Calculated properties

DFT-r2SCAN run on TiGa₂ intermetallic (P6/mmm) finished: density of states within about 0.2 eV of the Fermi level = 0.705 states/eV per atom, mean Fermi velocity = 3.104 10⁵ m/s, spin polarisation near the Fermi level = 51.69 %, largest spin moment on one atom = 0.495 μB
DFT-r2SCAN run on EuGe2-type calcium disilicide finished: density of states within about 0.2 eV of the Fermi level = 0.158 states/eV per atom, mean Fermi velocity = 6.556 10⁵ m/s, Drude plasma energy (mean over directions) = 2.983 eV, Drude plasma energy (in the basal plane) = 3.227 eV, Drude plasma energy (along c) = 2.422 eV, resistivity times mean free path, ρλ (mean over directions) = 38.66 10⁻¹⁶ Ω m²
DFT (LDA) run on NiAgCu2 (P4/mmm) finished: density of states within about 0.2 eV of the Fermi level = 0.491 states/eV per atom
DFT-PBE run on zirconium titanium nitride ZrTiN₂ (R3m) finished: density of states within about 0.2 eV of the Fermi level = 0.425 states/eV per atom, mean Fermi velocity = 4.228 10⁵ m/s
DFT-r2SCAN run on PtAl₄ intermetallic (I4/mmm) finished: density of states within about 0.2 eV of the Fermi level = 0.361 states/eV per atom, shear modulus (Hill average) = 56.73 GPa, Young's modulus (Hill average) = 146.8 GPa, elastic constant C11 = 178.6 GPa, elastic constant C12 = 102.9 GPa, elastic constant C13 = 70.70 GPa
DFT-r2SCAN run on titanium monosulfide (TiS) (P-6m2) (remark: doubtful) finished: density of states within about 0.2 eV of the Fermi level = 0.165 states/eV per atom
DFT (LDA) run on L21 ScNi₂Sn finished: density of states within about 0.2 eV of the Fermi level = 0.608 states/eV per atom, mean Fermi velocity = 3.824 10⁵ m/s
PBEsol+SOC run on WC-type NbN (P-6m2) finished: density of states within about 0.2 eV of the Fermi level = 0.125 states/eV per atom
DFT-r2SCAN run on yuanjiangite (AuSn) finished: density of states within about 0.2 eV of the Fermi level = 0.314 states/eV per atom, mean Fermi velocity = 12.02 10⁵ m/s, Drude plasma energy (mean over directions) = 7.487 eV, Drude plasma energy (in the basal plane) = 7.698 eV, Drude plasma energy (along c) = 7.044 eV, resistivity times mean free path, ρλ (mean over directions) = 10.96 10⁻¹⁶ Ω m²
rev-vdW-DF2 run on NaSn intermetallic (P4/mmm), constrained to the NaBi lattice (remark: doubtful: the k-mesh, or the interpolation on it, may be too coarse) finished: density of states within about 0.2 eV of the Fermi level = 0.513 states/eV per atom
DFT-PBE run on InPd (Pm-3m) finished: density of states within about 0.2 eV of the Fermi level = 0.345 states/eV per atom, mean Fermi velocity = 10.53 10⁵ m/s
DFT-PBEsol run on B2 ZrOs finished: density of states within about 0.2 eV of the Fermi level = 0.203 states/eV per atom, shear modulus (Hill average) = 108.8 GPa, Young's modulus (Hill average) = 281.8 GPa, elastic constant C11 = 401.3 GPa, elastic constant C12 = 141.7 GPa, elastic constant C44 = 96.77 GPa
DFT-r2SCAN run on MoSi3C4 (P3m1) finished: density of states within about 0.2 eV of the Fermi level = 0.159 states/eV per atom
DFT-r2SCAN run on beta-molybdenum monoboride (Cmcm) finished: density of states within about 0.2 eV of the Fermi level = 0.418 states/eV per atom, mean Fermi velocity = 6.093 10⁵ m/s, Drude plasma energy (mean over directions) = 6.919 eV, resistivity times mean free path, ρλ (mean over directions) = 7.160 10⁻¹⁶ Ω m²
DFT-PBE run on B2 nickel monoaluminide, under 7.5 GPa pressure finished: density of states within about 0.2 eV of the Fermi level = 0.408 states/eV per atom, mean Fermi velocity = 7.421 10⁵ m/s, shear modulus (Hill average) = 82.53 GPa, Young's modulus (Hill average) = 216.4 GPa, elastic constant C11 = 242.9 GPa, elastic constant C12 = 164.5 GPa; vs experimental value: NiAl (Pm-3m) at ambient pressure: shear modulus = 71.5 GPa (polycrystal, 295 K); NiAl (B2, Pm-3m) at ambient pressure: Young's modulus = 184 GPa (298 K), C12 = 143 GPa (single crystal, 298 K); NiAl (Pm-3m) at ambient pressure: C11 = 212 GPa
DFT-PBEsol run on WSiC₂ (P-4m2) finished: density of states within about 0.2 eV of the Fermi level = 0.470 states/eV per atom